DFT results

Compound & Space group & Method & Remark & Result & expt. \\
\hline
AlY₂LiO & #123 & DFT (r2SCAN) & - & partial DOS of Y 4d states at EF per eV and Y atom 0.31; partial DOS of Al 3p states at EF per eV and Al atom 0.14; partial DOS of O 2p states at EF per eV and O atom 0.005 & - \\
GaFe₂CrN & #12 & DFT (r2SCAN) & - & ΔHf -0.16 eV per atom & - \\
Au₃RuLa₄ & #123 & DFT (r2SCAN) & - & site-averaged Ru spin moment (incl. induced contributions) 0.33 μB & - \\
UBa₂Rb₃S₆ & #12 & r²SCAN+rVV10 & - & V/N 31.6 Å³ per atom & - \\
AuRb₄BrCl₂ & #139 & r²SCAN+rVV10 & - & valence-band hole effective mass within the ab plane 1.2 m₀; mh* (∥ c) 31 m₀ & - \\
Ga₄Pd₂Mg₃ & #12 & DFT (r2SCAN) & - & number of 4d electrons per palladium atom in filled states 9.4; barycentre of the filled part of the Pd 4d band referenced to the Fermi energy -3.98 eV; number of 4s electrons per gallium atom in filled states 1.2; barycentre of the filled part of the Ga 4s band referenced to the Fermi energy -6.87 eV; number of 4p electrons per gallium atom in filled states 2.6; barycentre of the filled part of the Ga 4p band referenced to the Fermi energy -3.59 eV & - \\
RuHfLi₄O₆ & #5 & DFT (r2SCAN) & - & Ru-projected spin moment magnitude from a calculation with spin-orbit coupling 1.14 μB & - \\
Sn₄Ag₄Y₃ & #71 & DFT (r2SCAN) & - & average Bader volume per Y atom 17.6 Å^3; average Bader volume per Ag atom 21.8 Å^3; average Bader volume per Sn atom 28.8 Å^3 & - \\
Si₂CN₄ & #41 & DFT (r2SCAN) & - & electron effective mass along the b axis 0.66 m₀; me* along c 0.94 m₀; effective mass of electrons along the crystallographic a axis 7.0 m₀ & - \\
Pt₃LaCa₂ & #65 & DFT (r2SCAN) & - & second-order elastic constant C44 27.4 GPa; second-order elastic constant C55 26.5 GPa; second-order elastic constant C66 33.2 GPa & - \\
AuAgSe & #9 & r²SCAN+rVV10 & - & conduction-band effective mass 0.25 m₀ & - \\
CoNdAsO & #129 & hybrid DFT (HSE06) & 4f levels left out & theoretical band-gap energy 0.00 eV & band gap = 0 eV (metallic, no gap) \\